First-principles data

Ni3Co (P6_3/mmc)
functional: r2SCAN
largest atom-resolved magnetic moment: 2.08 μ_B
magnetisation μ_0M: 1.15 T
magnitude of the spin polarization at the Fermi level: 78 %
energy of the lowest non-ferromagnetic order relative to the ferromagnetic state: 70 meV per magnetic atom
observed: Ni3Co (alloy, Fm-3m): ordered moment = 1.9 μB (for Co, neutron diffuse scattering), saturation moment per atom = 0.9625 μB (magnetic induction)

GdCu2InCr8S16 (R3m)
functional: r2SCAN
largest atom-resolved magnetic moment: 6.98 μ_B
magnetisation μ_0M: 0.00 T
energy of the lowest non-ferromagnetic order relative to the ferromagnetic state: -1.4 meV per magnetic atom

BaLa2Re4O12 (Amm2)
functional: HSE06
largest atom-resolved magnetic moment: 1.20 μ_B
magnetisation μ_0M: 0.00 T

OsCrO4 (P2_12_12)
functional: r2SCAN
largest atom-resolved magnetic moment: 2.27 μ_B
magnetisation μ_0M: 0.00 T
energy of the lowest non-ferromagnetic order relative to the ferromagnetic state: -103 meV per magnetic atom